Calculated properties

3R-AgAlO$_{2}$, biaxial ε$_{∥}$ = -0.8%, (0001) plane by r2SCAN0 -> theoretical VBM–CBM gap 3.9 eV; vs lab value: unstrained AgAlO2 (3-layer polytype, R-3m): band gap 3.2 eV (powder, diffuse reflectance)
Mg2GeO4 in Imma by PBEsol -> theoretical VBM–CBM gap 3.0 eV; vs lab value: Mg2GeO4 (spinel, Fd-3m): optical gap 5.1 eV (film, spectroscopic ellipsometry)
V2Nb4C3 in P-3m1 by HSE06 -> theoretical VBM–CBM gap 0.0 eV
tetragonal BeZnGe$_{2}$As$_{4}$ in #82, +1% [110] uniaxial strain, lateral dimensions fixed by PBEsol+D3 -> theoretical VBM–CBM gap 0.5 eV
orthorhombic Ag$_{3}$Sb in #59, biaxial ε$_{∥}$ = +0.75%, (010) plane by LDA (VWN) -> theoretical VBM–CBM gap 0.0 eV; vs lab value: unstrained Ag3Sb (phase not stated): band gap 0 eV (metallic, no gap)
orthorhombic Ba$_{2}$Ta$_{2}$O$_{7}$ in #74, [001]–[010] shear strain: +2.4% by evGW0@r2SCAN -> theoretical VBM–CBM gap 4.8 eV
rhombohedral Mg$_{2}$Cd$_{3}$S$_{5}$ in #166, biaxial ε$_{∥}$ = +2%, (10$\bar{1}$0) plane by SCAN0 -> theoretical VBM–CBM gap 2.9 eV
tetragonal ScAlN$_{2}$ in #123 by GW (G0W0 from PBE) -> theoretical VBM–CBM gap 1.7 eV
monoclinic Ca$_{6}$Se$_{3}$O$_{2}$ in #12, biaxial ε$_{∥}$ = +1%, (001) plane by r²SCAN -> theoretical VBM–CBM gap 0.3 eV
LaAuCdGe2 in I-4m2 by r2SCAN+D3(BJ)-ATM -> theoretical VBM–CBM gap 0.0 eV
Li3BaSr2P3 in R32 by HSE06 -> theoretical VBM–CBM gap 1.6 eV
Sr2Al3Ge in Pmm2 by r²SCAN -> theoretical VBM–CBM gap 0.0 eV
tetragonal LaNiGe$_{2}$Sn in #107 by r2SCAN-L -> theoretical VBM–CBM gap 0.0 eV
orthorhombic Ba$_{4}$BiAsO$_{8}$ in #65 by HSE06 -> theoretical VBM–CBM gap 2.7 eV
Ba2Zn3S5 in Cmmm by OFR2 -> theoretical VBM–CBM gap 0.0 eV
B2 CoFe, (110) in-plane biaxial strain of +2.4%, no out-of-plane cell relaxation by HISS -> theoretical VBM–CBM gap 0.0 eV; vs lab value: unstrained CoFe (phase not stated): band gap 0 eV (metallic, no gap)
rhombohedral Pb$_{5}$S$_{4}$Se in #166 by HSE06 -> theoretical VBM–CBM gap 0.8 eV
monoclinic AlB$_{2}$N$_{3}$ in #8, [100] axis strained uniaxially by -1% by PBE0 -> theoretical VBM–CBM gap 4.7 eV
trigonal Ca$_{3}$NbSn$_{2}$O$_{9}$ in #164 by HSE06 (remark: doubtful: a missing or small moment may come from starting with too little spin, or none) -> theoretical VBM–CBM gap 0.0 eV
trigonal InAl$_{5}$As$_{3}$Sb$_{3}$ in #156, biaxial ε$_{∥}$ = -1.5%, (11$\bar{2}$0) plane by r²SCAN -> theoretical VBM–CBM gap 0.8 eV
Ba2Sc2AsP in Imma by MS-PBEl -> theoretical VBM–CBM gap 0.0 eV
monoclinic Ru$_{2}$CoNi$_{2}$ in #12 by HSEsol (remark: doubtful: the cell isn't fully relaxed) -> theoretical VBM–CBM gap 0.0 eV
hexagonal NiAl$_{2}$ in #189, cell parameters taken from IrAl$_{2}$ by HSE06 -> theoretical VBM–CBM gap 0.0 eV
trigonal HgAlTeI in #156 by rSCAN -> theoretical VBM–CBM gap 2.2 eV